| formula | space group | theory | calculated E_g [eV] | observed |
|---|---|---|---|---|
| BaCuF4 | I4/mcm, #140 | HSE06 | 5.43 | - |
| K2P2O5F2 | C2/c, #15 | HSE06 | 7.10 | - |
| Ga4GeSb2Te | I-42m, #121 | HSE06 | 0.91 | - |
| Na3InP2 | P2_1/c, #14 | r²SCAN | 1.19 | band gap 1.37 eV (powder, UV-Vis reflectance) |
| HgSn2As2 | R-3m, #166 | HSE06 | 0.00 | - |
| CeFe2GeN | Cmcm, #63 | HSE06 | 0.00 | - |
| ordered ZnTe0.25Se0.75 | R3m, #160 | HSE06 | 1.52 | - |
| Cs2TiTe2Se | P-1, #2 | r2SCAN+rVV10 | 1.02 | - |
| Ba2BiTcO6 | I4/m, #87 | r²SCAN | 0.19 | - |
| Ca2LaBiO6 | R-3, #148 | HSE06 | 3.91 | - |
| RbFeMo2O8 | P-3m1, #164 | HSE06 | 3.88 | - |
| Cs7O2Br3 | I4/mmm | r2SCAN+rVV10 | 0.94 | - |
| ZnAl4As4Se | R3m | HSE06 | 2.14 | - |
| C19H11Br2NO | P-1, #2 | HSE06 | 3.46 | - |
| Sr2FePuO6 | P2_1/c, #14 | HSE06 | 2.68 | - |
| K2Li2UTe4 | C2/m, #12 | r2SCAN+rVV10 | 0.79 | - |